{"formula": "As1 Cd2 Ge2 P2 Sb1", "sg": "C2, no. 5", "xc": "r2SCAN", "mean atomic volume [Å³ per atom]": 25.2}
{"formula": "zircon-type hafnium silicate", "case": "+0.5% uniaxial strain along [001]", "xc": "HSE06", "mean atomic volume [Å³ per atom]": 10.8, "experiment": "unstrained HfSiO4 (I41/amd): volume = 10.73 Å³/atom (diffraction)"}
{"formula": "As1 I1 Te1", "sg": "P3m1, no. 156", "xc": "rVV10", "mean atomic volume [Å³ per atom]": 32.9}
{"formula": "Sn2Pb3Si3", "sg": "R3m", "xc": "r2SCAN", "mean atomic volume [Å³ per atom]": 28.7}
{"formula": "tungsten trioxide", "sg": "P-42_1m, no. 113", "case": "+0.75% biaxial strain in the (001) plane", "xc": "r2SCAN", "mean atomic volume [Å³ per atom]": 14.0, "experiment": "unstrained WO3 (P21/c): volume = 13.24 Å³/atom (diffraction)"}
{"formula": "Fe1 Se3 Ta1", "sg": "P2_1/m, no. 11", "xc": "HSE06+D3(BJ)", "remark": "not the ground state", "mean atomic volume [Å³ per atom]": 20.8}
{"formula": "Mo1 N2 Ru1 Ti2", "sg": "Imm2, no. 44", "xc": "HSE06", "mean atomic volume [Å³ per atom]": 11.4}
{"formula": "In1 N1 Sc2 Y1", "sg": "P4/mmm, no. 123", "xc": "HSE06", "mean atomic volume [Å³ per atom]": 19.2}
{"formula": "Ba2 Ga3 Si1", "sg": "P6/mmm, no. 191", "case": "-1% biaxial strain in the (11-20) plane", "xc": "HISS", "mean atomic volume [Å³ per atom]": 27.3}
{"formula": "TaRu5", "sg": "P-62m", "xc": "HSE06", "mean atomic volume [Å³ per atom]": 14.0}
{"formula": "Au1 Mg1 Se4 Zn2", "sg": "I-42m, no. 121", "xc": "r2SCAN", "mean atomic volume [Å³ per atom]": 24.2}
{"formula": "As1 B2 P1", "sg": "P-4m2, no. 115", "xc": "PET-OMat-S (machine-learned potential)", "mean atomic volume [Å³ per atom]": 12.8}